Simulation summary

## Heusler FeCo2Ga, silicon atom occupying a cobalt lattice site (Si_Co), 1 in 16
DFT (PBEsol) results
substitution energy: 1.02 eV

## cobalt trichloride in C2/m, no. 12, 2D sheet, 3 layers
r2SCAN+rVV10 results
remark: doubtful
electron effective mass: 4.02 electron masses

## MgScNi in P4/mmm, (101) surface, 9.1 Å film
HSEsol results
remark: doubtful: it includes the strain energy of another functional's geometry
surface energy: 1.53 J/m²

## ScTiN in Pnma, neutral N vacancy, 24-atom cell
DFT (PBEsol) results
density of states within about 0.4 eV of the Fermi level: 0.854 states/eV per atom

## BaNiPdP4 in I-4m2
PET-OMat-S (machine-learned potential) results
volume: 19.0 Å³ per atom

## BSe in P-3m1, sheet, 3 layers
r2SCAN+D3(BJ) results
hole mass (harmonic mean over directions): 3.876 m_e

## LaCuO3 in Pbcm, (110) surface, 7.6 Å film
DFT (PBEsol) results
ionization energy: 4.23 eV

## Ru4Ni in Immm, no. 71
DFT-LDA results
density of states within about 0.2 eV of the Fermi level: 0.977 states/eV per atom

## PtTe in R-3m, no. 166, phosphorus atom occupying a tellurium lattice site (P_Te), 1 in 26
rVV10 results
density of states within about 0.4 eV of the Fermi level: 0.486 states/eV per atom

## SnSi7GeC in Cm, no. 8
r2SCAN meta-GGA results
bulk modulus: 95 GPa

## Y4N2STe2 in C2/m, no. 12, neutral tellurium vacancy (V_Te), 27-atom cell, from the pure elements
r2SCAN meta-GGA results
formation energy: 3.67 eV

## rhodium metal, slab model of the (0001) surface, about 13 Å thick, with Ru for the outermost Rh
r2SCAN meta-GGA results
work function: 5.19 eV

## monoclinic ZrO2 in P21/c, (110) surface, 10.9 Å film
HSE06 hybrid DFT results
theoretical band gap: 5.30 eV
experiment: bulk ZrO2 (P21/c): band gap = 5.5 eV

## Pt2PdNi3 in P3m1, no. 156, (11-20) surface, 6.7 Å film
HSE06 hybrid DFT results
theoretical band gap: 0.00 eV

## Zr4V2C3N3 in P3m1, neutral N vacancy (next to 6 V), 36-atom cell, from the pure elements
LAK results
remark: doubtful: it includes the strain energy of another functional's geometry
formation energy: 1.37 eV

## Sc3MnS4 in Pm-3m, no. 221
HSE06 hybrid DFT results
remark: doubtful: it includes the strain energy of another functional's geometry
energy of mixing from ScS and MnS in the Fm-3m structure: 10.10 meV/atom

## Ba2IrNiZn6 in R-3m, no. 166, (11-20) surface, 6.6 Å film
HSE06 hybrid DFT results
work function: 3.25 eV

## CaCoNiGe2 in I-4m2, no. 119, (100) surface, 4.0 Å film
DFT (PBEsol) results
remark: doubtful: this method may have relaxed the cell to another structure than the given one
work function: 4.11 eV

## Pb2SeBr2 in R-3m, no. 166
r2SCAN+rVV10 results
lattice constant a: 4.368 Å
lattice constant c: 29.64 Å
density: 6.644 g/cm³
mean distance to the nearest neighbour: 3.048 Å
mean distance from Se to its 6 nearest neighbours: 3.087 Å

## YFeGe in I4/mmm, no. 139, (100) surface, 8.0 Å film
HSE06 hybrid DFT results
remark: doubtful: it includes the strain energy of another functional's geometry
surface energy: 1.42 J/m²

## TiCo8 in I4/mmm, no. 139, (110) surface, 10.5 Å film
PET-OMat-S (machine-learned potential) results
surface energy: 2.63 J/m²

## Co2AlSi2 in P-3m1, Cd substituting for Al, 1 in 9
PET-OMAD-S (machine-learned potential) results
substitution energy: 2.38 eV

## AlB2PAs2 in Imm2, no. 44, (100) surface, 7.0 Å film
HLE17 results
ionization energy: 6.71 eV

## CdHg2S3 in Cmc21, no. 36
DFT (PBEsol) results
shear modulus (Hill average): 16.07 GPa
Young's modulus (Hill average): 44.28 GPa
Poisson's ratio (Hill average): 0.378
longitudinal speed of sound in a polycrystal: 3.488 km/s
transverse speed of sound in a polycrystal: 1.547 km/s
elastic Debye temperature: 177.5 K